First-principles data

InPd3 (Pm-3m) | WC | volume 15.9 Å³/atom
Ti3AlC (Pm-3m) | TPSS | volume 14.5 Å³/atom
InAl2P3 (P3m1), -0.5% biaxial strain in the (0001) plane | GFN1-xTB (tight binding) | volume 22.9 Å³/atom
BiGa3S2Te4 (R3m) | HSE06+D3(BJ) | volume 24.6 Å³/atom
Al2HfTa (P4/mmm) | optB88-vdW | volume 17.9 Å³/atom
Mg2PRb2Sb (P4mm) | PBEsol | volume 29.7 Å³/atom
WAlO4 (Cmmm), +1% biaxial strain in the (001) plane | HSE06 | volume 10.0 Å³/atom; vs experimental value: unstrained WAlO4 (C2/m): volume 9.78 Å³/atom (diffraction)
As3In4Sb (P-4m2) | MS-B86bl | volume 30.6 Å³/atom
PdV5 (Cmmm) | optB86b-vdW | volume 13.4 Å³/atom
vanadium dioxide (Fm-3m) | LDA | volume 8.4 Å³/atom; vs experimental value: VO2 (P21/c): volume 9.84 Å³/atom (diffraction)
O8TiZn6 (Fm-3m), +1.5% uniaxial strain along [111] | rigid-ion Morse (force field) | volume 10.0 Å³/atom
PRbZn (P-6m2) | MACE-MPA-0+D3(BJ) (machine-learned potential) | volume 26.0 Å³/atom
NiB (P63/mmc) | PBEsol | volume 8.3 Å³/atom; vs experimental value: NiB (Cmcm): volume 8.02 Å³/atom (diffraction)
B2F2O3Pb (P31m) | optB86b-vdW | volume 10.4 Å³/atom
Sr2CaPbTe4 (P2/m) | BEEF-vdW | volume 37.1 Å³/atom
HfS8Ti2Zr (P3m1) | r²SCAN+rVV10 | volume 21.0 Å³/atom
Cd2HgSe3 (Cc) | PBEsol | volume 28.4 Å³/atom
Cu4YZn2 (I4/mmm), +0.75% biaxial strain in the (001) plane | r²SCAN+SOC | volume 14.6 Å³/atom
AlMn2V (Fm-3m) | r²SCAN+rVV10 (remark: doubtful) | volume 13.7 Å³/atom
C4Ta2VW (Amm2) | r²SCAN+SOC | volume 10.7 Å³/atom
Ba2HFI2 (P-4m2), -0.8% uniaxial strain along [110] | r2SCAN | volume 29.1 Å³/atom
AsGeTa (P3_212) | HSE12s | volume 16.2 Å³/atom
Ir5Pt3 (P4/mmm) | r²SCAN-L | volume 15.0 Å³/atom
AgAsAuCs4P (Cm) | PET-MAD-S 1.6 (machine-learned potential) | volume 35.8 Å³/atom